Computed values

According to hybrid DFT (HSE06), LaNi2TaO6 in R3, rhombohedral has a bulk modulus of 144 GPa. According to DFT (PBEsol), InB2 in P6/mmm has a bulk modulus of 123 GPa. According to DFT (PBEsol), FeRh4ZnCd2 in P4/mmm (remark: not the ground state) has a bulk modulus of 185 GPa. According to DFT (PBEsol), Y3InN in Pm-3m has a bulk modulus of 94 GPa. According to optB88-vdW, RuSe2 in Pa-3 has a bulk modulus of 133 GPa. According to HSE12s, TaAu in P4/mmm, tetragonal has a bulk modulus of 210 GPa. According to MACE-MPA-0 (machine-learned potential), C6H28N6S6Pb2 in P-1, triclinic has a bulk modulus of 12 GPa. At the MACE-MPA-0 (machine-learned potential) level, Rb2MgH4 in I4/mmm shows a bulk modulus of 24 GPa. When unstrained YS (Fm-3m) is measured, the bulk modulus is 96.95 GPa (single crystal, from ultrasonic single-crystal elastic constants). At the DFT (PBEsol) level, YS in Fm-3m, cubic (on the lattice of LaS) shows a bulk modulus of 41 GPa. At the MACE-MPA-0 (machine-learned potential) level, SrCaTi4O10 in P1, triclinic shows a bulk modulus of 88 GPa. At the SevenNet-l3i5 (machine-learned potential) level, Sr3Mg4Y in P4/mmm shows a bulk modulus of 26 GPa. According to DFT (PBEsol), Sc4AuCu2Zn in R-3m has a bulk modulus of 99 GPa.